Computed values

Formula; Symmetry; System; Theory; Remark; Result; lab value
orthorhombic palladium diselenide; Pbca; -; PBE+D3; -; E_f -0.28 eV per atom; -
CdSb; Pbca; -; vdW-DF3-opt2; -; "elastic modulus C33 68.3 GPa; elastic modulus C44 12.0 GPa; elastic modulus C66 19.3 GPa"; -
BaNd2Ti3O10; P21/m; -; HSE06+D3; "it relaxed far from the starting structure; of the electrons alone, at long wavelengths"; "refractive index n 2.13; birefringence δ 0.0510"; -
FeSi2; Cmce; -; HSEsol; -; characteristic Debye temperature Θ 794 K; Debye temperature = 630 K (0 K, calorimetric, heat capacity)
KCu4AsS4; P21; -; r2SCAN+D4; -; E_f -0.46 eV per atom; -
Ba3Cr2O8; R-3m; -; HSEsol; -; calculated energy band gap 2.07 eV; -
C14 TiCr2; P63/mmc; -; LDA; -; "G_iso 73.4 GPa; E (polycrystalline average) 199 GPa; Poisson coefficient ν in the isotropic approximation 0.355; elastic modulus C11 351 GPa; elastic modulus C12 166 GPa; elastic modulus C13 174 GPa"; -
rock-salt sodium bromide; Fm-3m; -; r²SCAN; -; bulk modulus 22 GPa; bulk modulus = 19.9 GPa (NaCl structure, 298 K, adiabatic)
Na2Ti3O7; P21/m; -; PET-MAD (a learned potential that was trained on r2SCAN), at its own relaxed structure and not DFT's; -; E_f -3.03 eV per atom; formation enthalpy = -3482 kJ/mol (298 K, Kubaschewski's thermochemical tables)
γ-silver monoiodide; -; structure from r2SCAN with the rVV10 vdW correction; GGA-PBEsol; on the structure from r²SCAN+rVV10; clamped-ion dielectric permittivity ε(∞) 5.47; electronic permittivity = 4.72 (zinc blende)
cubic perovskite thallium manganese trichloride; -; -; optB88-vdW; -; "elastic modulus C33 65.7 GPa; elastic modulus C44 17.8 GPa; elastic modulus C66 17.8 GPa"; -
NiSO4 (nickel sulphate); Cmcm; -; rVV10; -; m_spin(Ni) 1.58 Bohr magnetons; ordered moment = 2.1 μB (orthorhombic, for Ni, 4.2 K)
MnPS3 (manganese thiophosphate); C2/m; structure from r2SCAN with the rVV10 vdW correction; PBE0; -; calculated energy band gap 3.66 eV; band gap = 3.0 eV
coloradoite (mercury(II) telluride); -; -; r2SCAN+D3; without LO-TO splitting; ω_max(Γ) 105 cm-1; HgTe (zinc blende, F-43m): highest zone-centre phonon = 116 cm⁻¹ (film, 1.5 K, resonant Raman scattering)
FeB-type manganese monoboride; Pnma; -; MS2; -; magnetization M 0.95 μ_B/atom; saturation moment per atom = 0.9153 μB (polycrystal, 96.2% dense, 5 K, SQUID magnetometry)
cotunnite (lead dichloride); Pnma; -; r2SCANh; -; calculated min. direct gap 5.06 eV; band gap = 4.86 eV (probably a direct gap, at an unstated temperature, from optical spectra, on microcrystals embedded in NaCl)
LiYbW2O8; P2/c; -; HSE06+D3; -; E_f -2.50 eV per atom; -
olivine dicobalt silicate; -; -; GGA-PBEsol; in its own antiferromagnetic order; magnetization M 0.00 μ_B/atom; -
L12 TaRh3; Pm-3m; -; SCAN; -; E_f -0.68 eV per atom; -
long-period superstructure epsilon-Cu3Sn; -; -; BEEF-vdW, with its ensemble's spread; -; E_f 0.01 eV per atom; Cu3Sn (phase not stated): formation enthalpy = -8 kcal/mol, or -0.087 eV/atom (298 K)
(NH4)6Sb4(SO4)3F12; P3; -; GGA-PBE; it relaxed far from the starting structure; clamped-ion dielectric permittivity ε(∞) 2.51; -
rhombohedral tetraboron carbide; -; -; HSEsol; -; static dielectric constant ε_0 8.2; static permittivity = 10 (rhombohedral)
wakefieldite (yttrium vanadate); -; -; PBE0; -; calculated energy band gap 5.36 eV; optical gap = 4.0 eV (absorption edge, approximate)
Ba3Sr2Ti5O15; C2/m; -; GGA-PBEsol; -; E_f -3.23 eV per atom; -
GdScO3; Pnma; -; revPBE+D3; -; average volume per atom 12.5 Å^3/atom; volume = 12.47 Å³/atom (diffraction)
columbite magnesium metaniobate; -; -; B3LYP; -; clamped-ion dielectric permittivity ε(∞) 4.28; -
PrNi5; P6/mmm; -; vdW-DF-cx; -; "a-axis lattice constant 4.919 Å; unit-cell edge length c 3.922 Å"; a = 4.957, c = 3.976 Å (CaCu5 type)
hexagonal tantalum diboride; -; -; revTPSS; -; "longitudinal elastic wave velocity 7.01 km s⁻¹; transverse speed of sound 4.16 km s⁻¹; characteristic Debye temperature Θ 657 K"; Debye temperature = 452 K (calorimetric, low temperature, acoustic modes only convention, low-temperature heat capacity)
hcp zinc metal; -; -; RPBE; -; "a-axis lattice constant 2.675 Å; unit-cell edge length c 5.172 Å"; a = 2.66, c = 4.937 Å (hcp)
rutile MnF2; P42/mnm; -; optB88-vdW; -; average volume per atom 13.2 Å^3/atom; volume = 13.10 Å³/atom (diffraction)
ZnBr2; I41/acd; -; revPBE; it relaxed far from the starting structure; E_f -0.94 eV per atom; formation enthalpy = -78.6 kcal/mol, or -1.14 eV/atom (298 K)
Zn2PN3; Cmc21; -; optB86b-vdW; -; average volume per atom 10.6 Å^3/atom; -